| Crystal | Space group | Case | Theory | Result | observed |
|---|---|---|---|---|---|
| HgBeSe2 | No. 122 | - | r2SCANh, of the electrons alone, at long wavelengths | birefringence 0.147; refractive index 2.716 | - |
| HoCo2Si2 | I4/mmm | - | r2SCAN+rVV10 | bulk modulus 166 GPa | - |
| Sc3Ti5N8 | No. 166 | - | DFT (r2SCAN) | resistivity at 300 K of a square wire 8 nm wide in r2SCAN, with any correction for spin-orbit coupling 37.6 μΩ cm; Drude lifetime of the electrons at 300 K in r2SCAN, with any correction for spin-orbit coupling 7.2 fs; phonon-limited resistivity at 77 K by Ziman's formula in r2SCAN, with any correction for spin-orbit coupling 1.93 μΩ cm; plasma energy in r2SCAN, with any correction for spin-orbit coupling 5.26 eV; rise of the phonon-limited resistivity with temperature at 300 K in r2SCAN, with any correction for spin-orbit coupling 0.450 % per K; ratio of the highest to the lowest resistivity by direction in r2SCAN, with any correction for spin-orbit coupling 1.05 | - |
| LuMoO4 | No. 2 | - | r2SCANh | electronic permittivity 5.01; lowest optical vibration at Γ 112 cm⁻¹; highest vibration at Γ, with the longitudinal shift 872 cm⁻¹ | - |
| Pd7Ga | No. 225 | - | DFT (r2SCAN) | formation energy -0.2 eV/atom | - |
| Zr3N | No. 182 | spin-orbit: if heavy | DFT (r2SCAN) | phonon-limited resistivity at 300 K along the best direction in r2SCAN, with any correction for spin-orbit coupling 44.06 μΩ cm; ratio of the highest to the lowest resistivity by direction in r2SCAN, with any correction for spin-orbit coupling 1.48; phonon-limited resistivity at 77 K by Ziman's formula in r2SCAN, with any correction for spin-orbit coupling 8.47 μΩ cm; rise of the phonon-limited resistivity with temperature at 300 K in r2SCAN, with any correction for spin-orbit coupling 0.374 % per K; Drude lifetime of the electrons at 300 K in r2SCAN, with any correction for spin-orbit coupling 17.6 fs; plasma energy in r2SCAN, with any correction for spin-orbit coupling 2.22 eV | - |
| CdSn2As2 | No. 141 | - | r2SCAN+rVV10 | redness a* less yellowness b* 8.0 | - |
| LiCu2Se2 | P-4m2 | - | DFT (r2SCAN) | calculated band gap 0.0 eV | - |
| KSrP | No. 62 | - | DFT (r2SCAN) | bulk modulus 27 GPa | - |
| Ti5As3 | No. 62 | - | DFT (r2SCAN) | shear modulus 59 GPa; Young's modulus 157 GPa | - |
| InBi | F-43m | - | DFT (PBEsol) | net magnetic moment 0.0 μB/atom | - |
| GdCo3Si2 | No. 74 | - | DFT (r2SCAN) | formation energy -0.6 eV/atom | - |
| calcium thiogallate | No. 66 | - | r2SCAN's bands fitted to HSE06's (with spin-orbit coupling) | band gap of the bands used, in HSE06 with spin-orbit coupling 3.78 eV | - |
| A15 Ti3Hg | Pm-3n | (310) surface | DFT (r2SCAN) | surface energy 2.0 J/m2 | - |
| CeCu4Ga4Al4 | I4/mmm | - | DFT (r2SCAN) | density 6.50 g/cm³; energy above competing phases 45 meV/atom; cohesive energy 3.79 eV/atom; states at Fermi level 0.32 per eV per atom | - |
| A15 Mo3Ga | - | - | DFT (r2SCAN) | formation energy -0.2 eV/atom | formation enthalpy -66.4 kJ/mol (powder, high-temperature direct synthesis calorimetry) |